When BiLa$_2$MgO$_6$ in R-3, no. 148 (8 GPa) is calculated with revPBE+D3(BJ), the density of states within about 0.2 eV of the Fermi energy is 0.433 states/eV per atom.
When double perovskite MoCoBa$_2$O$_6$ (5 GPa) is calculated with WC, the density of states within about 0.2 eV of the Fermi energy is 0.435 states/eV per atom, the spin polarization ratio near the Fermi energy is -98.38 % and the max. atomic spin moment m$_s$ is 2.608 Bohr magnetons. In the lab, MoCoBa2O6 (Fm-3m) at ambient pressure shows an ordered moment of 2 μB (for Co, 4 K, neutron diffraction).
We ran r2SCAN meta-GGA on cubic SrVO3 in Pm-3m and found that its density of states within about 0.2 eV of the Fermi energy is 0.289 states/eV per atom, its spin polarization ratio near the Fermi energy is 96.59 % and its max. atomic spin moment m$_s$ is 1.021 Bohr magnetons.
When RuMo in P-6m2, no. 187 is calculated with DFT-LDA, the density of states within about 0.2 eV of the Fermi energy is 0.886 states/eV per atom and the ⟨v$_F$⟩ is 5.216 10⁵ m/s.
We ran TPSS on Ir and found that its density of states within about 0.2 eV of the Fermi energy is 0.898 states/eV per atom and its ⟨v$_F$⟩ is 7.967 10⁵ m/s.
We ran DFT-LDA on NaLiGe2 in Imm2 and found that its density of states within about 0.2 eV of the Fermi energy is 0.138 states/eV per atom.
When Bi$_2$LaCaO$_6$ in Fm-3m, no. 225 is calculated with r2SCAN meta-GGA (remark: doubtful), the density of states within about 0.2 eV of the Fermi energy is 0.368 states/eV per atom.
We ran optB88-vdW on MoP in P-6m2 (+0.8% uniaxial strain along [0001]) and found that its density of states within about 0.2 eV of the Fermi energy is 0.407 states/eV per atom, its ⟨v$_F$⟩ is 5.979 10⁵ m/s, its energy difference ΔE with respect to the unstrained lattice is 1.159 meV per atom and its uniaxial stress σ (positive in tension) is 3.070 GPa.
When YAgOTe in P3m1 is calculated with r²SCAN+D3(BJ)-ATM, the density of states within about 0.2 eV of the Fermi energy is 0.197 states/eV per atom and the ⟨v$_F$⟩ is 2.571 10⁵ m/s.
When AuAgSn8 in C222 (+0.75% biaxial strain in the (001) plane) is calculated with DFT (PBEsol) (remark: doubtful), the density of states within about 0.2 eV of the Fermi energy is 0.473 states/eV per atom and the energy difference ΔE with respect to the unstrained lattice is 0.803 meV per atom.
We ran DFT (PBE) on L10 ZnPd and found that its density of states within about 0.2 eV of the Fermi energy is 0.219 states/eV per atom, its ⟨v$_F$⟩ is 11.18 10⁵ m/s, its Hill shear modulus is 50.60 GPa, its isotropic Young's modulus in the Voigt–Reuss–Hill (VRH) scheme is 135.6 GPa, its C11 is 215.4 GPa and its C12 is 86.80 GPa.
We ran r2SCAN meta-GGA on Nb$_4$ZrHf in F-43m, no. 216 (fixed HfZrW$_4$ cell) and found that its density of states within about 0.2 eV of the Fermi energy is 1.499 states/eV per atom.